{"compound": "Cs2SnBr4Cl2", "space_group": "I4/mmm", "method": "r²SCAN", "CBM effective mass [mₑ]": 0.47}
{"compound": "Ta6SnSb", "space_group": "Pm-3", "method": "vdW-DF-cx", "near-Fermi-level density of states (DOS, window half-width ≈ 0.4 eV) [states/eV per atom]": 0.855}
{"compound": "LaAuGe", "space_group": "P6_3mc", "system": "biaxially strained by -1.5% in the (0001) plane", "experimental value": "unstrained LaAuGe (P63mc): volume 23.45 Å³/atom (diffraction)", "method": "LDA", "V/N [A^3/atom]": 22.3}
{"compound": "fcc Ir", "space_group": "Fm-3m", "system": "at 2.5 GPa", "experimental value": "Ir (Fm-3m) at ambient pressure: volume 14.15 Å³/atom (diffraction)", "method": "PET-MAD-S 1.6 (machine-learned potential)", "V/N [A^3/atom]": 14.2}